Computed values

| Formula | Space group | System | Theory | Remark | Result | observed |
|---|---|---|---|---|---|---|
| MgZn5O6 | P-3m1 | - | mBEEF | doubtful: the cell isn't fully relaxed | atomic volume 9.8 Å³/atom | - |
| monoclinic In2CrN3 | C2/m | - | hybrid DFT (HSE06) | - | E_f 0.06 eV/atom | - |
| tetragonal CuHg2GaS4 | I-4 | - | DFT (r2SCAN) | - | atomic volume 22.0 Å³/atom | - |
| orthorhombic La2O3 (lanthanum sesquioxide) | Pbcn | - | hybrid DFT (HSE06) | - | atomic volume 17.1 Å³/atom | La2O3 (Ia-3): volume = 18.62 Å³/atom (diffraction) |
| half-Heusler lithium zinc phosphide | - | - | MVS | - | calculated bandgap 1.74 eV | band gap = 2.04 eV (optical measurement at room temperature) |
| monoclinic SrCaBi3 | C2/c | - | MACE-MPA-0 (machine-learned potential) | - | bulk elastic modulus 37 GPa | - |
| orthorhombic Zr3In | Pmmm | - | PET-OMat-S (machine-learned potential) | - | Voigt–Reuss–Hill shear modulus 40.30 GPa; polycrystalline Young's modulus (Hill) 104.9 GPa; ν_H 0.301; speed of sound (longitudinal, polycrystalline) 4.469 km/s; aggregate shear-wave velocity V_S 2.383 km/s; Debye temperature (elastic) 279.8 K | - |
| 3R-WS2 | R3m | +2.4% biaxial strain in the (0001) plane | r²SCANh | - | calculated bandgap 1.29 eV | unstrained WS2 (3R, R3m): optical gap = 2.07 eV |
| CuBi2ReO6 | C2/m | - | DFT (r2SCAN) | without LO-TO splitting | maximum zone-center phonon frequency (no LO-TO splitting) 809 cm^-1 | - |
| tetragonal Fe3GaAl2 | P4/mmm | -1.2% biaxial strain in the (001) plane | DFT (PBEsol) | doubtful | mean biaxial stress (tension positive) -3.150 GPa | - |
| tetragonal K2CdCl2Br2 | I4/mmm | - | PET-OMat-S+D3(BJ) (machine-learned potential) | - | atomic volume 31.6 Å³/atom | - |
| cubic NbRhCu4 | F-43m | - | hybrid DFT (HSE06) | - | density of states within about 0.2 eV of the Fermi energy 0.145 states/eV per atom | - |
| tetragonal CaAg2Zn2 | I4/mmm | - | DFT (r2SCAN) | - | bulk elastic modulus 65 GPa | - |
| ZrZn3 | P63/mmc | - | DFT (PBEsol) | - | phonon-induced electrical resistivity parallel to the basal plane at 300 K 31.84 uOhm cm; c-axis electron-phonon resistivity at 300 K 34.45 uOhm cm; electron-phonon coupling strength λ 0.429; electronic mean free path at T = 300 K 5.317 nm | - |
| trigonal AgSnSb | P3m1 | - | DFT (PBEsol) | without LO-TO splitting | maximum zone-center phonon frequency (no LO-TO splitting) 134 cm^-1 | - |
| orthorhombic YNiB2 | Amm2 | on the lattice of YNiC2 | hybrid DFT (HSE06) | - | density of states within about 0.2 eV of the Fermi energy 0.395 states/eV per atom; Fermi-surface average of v_F 3.676 10⁵ m/s | - |
| monoclinic GaAl3As3Sb | Cm | -0.5% biaxial strain in the (100) plane | hybrid DFT (HSE06) | - | calculated smallest valence-to-conduction band gap at the same k-point 1.664 eV; E_strained − E_unstrained 0.605 meV/atom; mean biaxial stress (tension positive) -0.802 GPa | - |
| monoclinic Sr2AgAuO4 | C2/m | +1% biaxial strain in the (100) plane, other dimensions held | hybrid DFT (HSE06) | - | mean nearest-neighbour distance 2.153 Å; shortest Sr nearest-neighbour distance 2.562 Å; longest Sr bond length in the first coordination shell 2.621 Å | - |
| tetragonal YMn2Pb2 | I4/mmm | - | DFT (PBEsol) | not the ground state; without LO-TO splitting | maximum zone-center phonon frequency (no LO-TO splitting) 216 cm^-1 | - |
| orthorhombic Rb3AuBr2 | Immm | - | DFT (r2SCAN) | - | static relative permittivity 5.1 | - |
| monoclinic CsRbAs2F8 | C2 | - | DFT (PBEsol) | - | direction-averaged optical dielectric constant 2.212; static refractive index n(0) averaged over directions 1.487 | - |
| Y6P3TeS2 | C2/m | - | DFT (PBEsol) | without LO-TO splitting | maximum zone-center phonon frequency (no LO-TO splitting) 351 cm^-1 | - |
| CsNaZn2P2 | P4mm | - | DFT-LDA | - | bulk elastic modulus 31 GPa | - |
| hexagonal FeGe | P6/mmm | - | HSEsol | without LO-TO splitting | maximum zone-center phonon frequency (no LO-TO splitting) 318 cm^-1 | FeGe (cubic B20, P213): highest zone-centre phonon = 290 cm⁻¹ (single crystal, far-infrared reflectivity) |